Calculations on tetragonal InLiO2 with r2SCAN+rVV10 yield an energy above competing phases of -44 meV/atom.

Calculations on RbMgSiTe3 (space group C2/m) with r2SCAN+rVV10 yield a density of 4.21 g/cm³, an energy above competing phases of -8 meV/atom and a cohesive energy of 3.28 eV/atom.

Calculations on Cd2InO5B (space group Pbam, #55) with r2SCAN yield a shear modulus of 46 GPa and a Young's modulus of 126 GPa.

With r2SCAN+rVV10, we obtain for GeS (space group I4/m, #87) a volume of 22.8 Å³/atom. Experiment gives GeS (Pnma) a volume of 20.48 Å³/atom (diffraction).

Calculations on V2F9 (space group Pc, #7) with a learned potential, on a structure that the potential relaxed and DFT didn't yield a volume by a learned potential, on a structure that it relaxed and DFT didn't of 13.68 Å³ per atom, a formation energy by a learned potential, on a structure that it relaxed and DFT didn't of -2.678 eV per atom and an energy above rivals by a learned potential, on a structure that it relaxed and DFT didn't of 50 meV per atom.

Calculations on IrSrO4 (space group Pbcn, #60) with HSE06 yield a calculated least direct gap of 2.10 eV.

Calculations on the (001) AgKS surface (space group P4/nmm, #129) with r2SCAN+rVV10 yield a semilocal ionisation energy of 2.26 eV and a semilocal electron affinity of 1.14 eV.

With LDA, we obtain for MoW2ZrScC5 (space group Pm, #6) a bulk modulus of 322 GPa.

With r2SCAN+rVV10, we obtain for Nb4Pt4In3Ga (space group P-43m) a volume of 19.5 Å³/atom.

With PET-MAD, on structures that it relaxed and DFT didn't, we obtain for the (0001) Cu8Y surface (space group R-3m, #166) (remark: on the first side of (0001), next to Cu) a barrier to splitting gaseous H2 by a learned potential, which relaxed the structures of 0.31 eV, a barrier to splitting adsorbed H2 by a learned potential, which relaxed the structures of 0.36 eV, a transition-state energy for splitting H2 by a learned potential, which relaxed the structures of 0.31 eV and an energy of H2's fragments side by side by a learned potential, which relaxed the structures of -0.71 eV.

Calculations on the (10-12) surface of Cr2GeC MAX phase (space group P63/mmc) with PBEsol yield a surface energy of 1.87 J/m2.

With r2SCAN, we obtain for Sn3CuRh2Zr3 (space group Imm2, #44) a density of 8.00 g/cm³, an energy above competing phases of -36 meV/atom, a cohesive energy of 5.36 eV/atom and a states at Fermi level of 0.77 per eV per atom.